First-principles data

Calculations on skutterudite RhSb3 with PBEsol yield an orientation-averaged shear modulus G of 56.4 GPa, an aggregate Young's modulus of 143 GPa, an effective isotropic Poisson ratio of 0.264, an elastic stiffness c11 of 194 GPa, an elastic stiffness c12 of 53.9 GPa and an elastic stiffness c13 of 53.9 GPa. Calculations on BaMnF4 in #36 with r2SCANh yield an orientation-averaged shear modulus G of 24.2 GPa, an aggregate Young's modulus of 63.9 GPa, an effective isotropic Poisson ratio of 0.320, an elastic stiffness c11 of 145 GPa, an elastic stiffness c12 of 40.9 GPa and an elastic stiffness c13 of 61.0 GPa. Calculations on monazite EuPO4 with PBEsol yield an orientation-averaged shear modulus G of 55.1 GPa, an aggregate Young's modulus of 142 GPa, an effective isotropic Poisson ratio of 0.284, an elastic stiffness c11 of 233 GPa, an elastic stiffness c12 of 59.4 GPa and an elastic stiffness c13 of 67.7 GPa. Measurements on EuPO4 (P21/c) find a shear modulus of 62 GPa (polycrystal) and a Young's modulus of 162 GPa (polycrystal). Calculations on helvite (Be3Mn4Si3O12S) with PBEsol yield an orientation-averaged shear modulus G of 42.4 GPa, an aggregate Young's modulus of 113 GPa, an effective isotropic Poisson ratio of 0.339, an elastic stiffness c11 of 161 GPa, an elastic stiffness c12 of 96.3 GPa and an elastic stiffness c13 of 96.3 GPa. Calculations on hexagonal Ti5Si3 with r2SCAN+D3 yield an orientation-averaged shear modulus G of 107 GPa, an aggregate Young's modulus of 262 GPa, an effective isotropic Poisson ratio of 0.217, an elastic stiffness c11 of 314 GPa, an elastic stiffness c12 of 122 GPa and an elastic stiffness c13 of 56.7 GPa. Experiment gives it a shear modulus of 96 GPa (single crystal, Hill average of elastic constants measured by resonance), a Young's modulus of 235 GPa (polycrystal, nanoindentation at 50 mN), a Poisson's ratio of 0.22 (hexagonal D88 (Mn5Si3 type), single crystal, derived from measured single-crystal elastic constants), a C11 of 285 GPa (hexagonal Ti5Si3, 298 K), a C12 of 106 GPa (single crystal, rectangular parallelepiped resonance) and a C13 of 53 GPa. Calculations on orthorhombic Ni2Si with revTPSS yield an orientation-averaged shear modulus G of 76.6 GPa, an aggregate Young's modulus of 207 GPa, an effective isotropic Poisson ratio of 0.351, an elastic stiffness c11 of 302 GPa, an elastic stiffness c12 of 165 GPa and an elastic stiffness c13 of 164 GPa. In the lab, it shows a Young's modulus of 160.88 GPa. Calculations on zinc-blende CdSe with PBE0 yield an orientation-averaged shear modulus G of 16.6 GPa, an aggregate Young's modulus of 44.9 GPa, an effective isotropic Poisson ratio of 0.354, an elastic stiffness c11 of 64.0 GPa, an elastic stiffness c12 of 44.8 GPa and an elastic stiffness c13 of 44.8 GPa. When CdSe (F-43m) is measured, the Young's modulus is 53 GPa (film, on GaSb (211)B substrate, nanoindentation). When CdSe (P63mc) is measured, the shear modulus is 15.3 GPa and the Poisson's ratio is 0.37. Calculations on inverse spinel NiFe2O4 in Imma with PBE+U yield an orientation-averaged shear modulus G of 68.5 GPa, an aggregate Young's modulus of 181 GPa and an effective isotropic Poisson ratio of 0.325. Measurements on NiFe2O4 (Fd-3m) find a Young's modulus of 180 GPa and a Poisson's ratio of 0.327 (polycrystal, 298 K). Measurements on NiFe2O4 (trevorite, Fd-3m) find a shear modulus of 71.3 GPa (ultrasonic). Calculations on yttrium iron garnet (Y3Fe5O12) with r2SCAN+U yield an orientation-averaged shear modulus G of 76.5 GPa, an aggregate Young's modulus of 199 GPa, an effective isotropic Poisson ratio of 0.299, an elastic stiffness c11 of 269 GPa, an elastic stiffness c12 of 113 GPa and an elastic stiffness c13 of 113 GPa. When it is measured, the shear modulus is 78.33 GPa (garnet, cubic, 293 K, Hill average of single-crystal constants, ultrasonic pulse), the Young's modulus is 201.7 GPa (garnet, 296 K, Hill average of single-crystal stiffnesses), the Poisson's ratio is 0.294 (garnet, cubic, 293 K, Hill average of single-crystal constants, ultrasonic pulse), the C11 is 268 GPa (garnet, 298 K) and the C12 is 107.7 GPa (garnet, single crystal, 300 K). Calculations on ScAlO3 perovskite in #62 with PBEsol yield an orientation-averaged shear modulus G of 123 GPa, an aggregate Young's modulus of 312 GPa, an effective isotropic Poisson ratio of 0.263, an elastic stiffness c11 of 444 GPa, an elastic stiffness c12 of 154 GPa and an elastic stiffness c13 of 139 GPa. Measurements on it find a shear modulus of 140 GPa (perovskite, isotropic aggregate value). With optB88-vdW, we obtain for rock-salt EuO an orientation-averaged shear modulus G of 65.8 GPa, an aggregate Young's modulus of 163 GPa, an effective isotropic Poisson ratio of 0.241, an elastic stiffness c11 of 220 GPa, an elastic stiffness c12 of 47.9 GPa and an elastic stiffness c13 of 47.9 GPa. When EuO (Fm-3m) is measured, the C11 is 190 GPa (ultrasonic velocity) and the C12 is 42.5 GPa (78 K). With PBE+D3, we obtain for brucite Mg(OH)2 an orientation-averaged shear modulus G of 42.1 GPa, an aggregate Young's modulus of 101 GPa, an effective isotropic Poisson ratio of 0.199, an elastic stiffness c11 of 164 GPa, an elastic stiffness c12 of 46.1 GPa and an elastic stiffness c13 of 14.2 GPa. In experiments on it, the shear modulus is 35.8 GPa (Brillouin elastic constants), the C11 is 156.7 GPa (brucite, trigonal, single crystal, 300 K, Brillouin scattering), the C12 is 44.4 GPa (brucite (CdI2-type, trigonal), single crystal, 300 K, Brillouin spectroscopy) and the C13 is 12 GPa (brucite, trigonal, single crystal, 300 K, Brillouin scattering).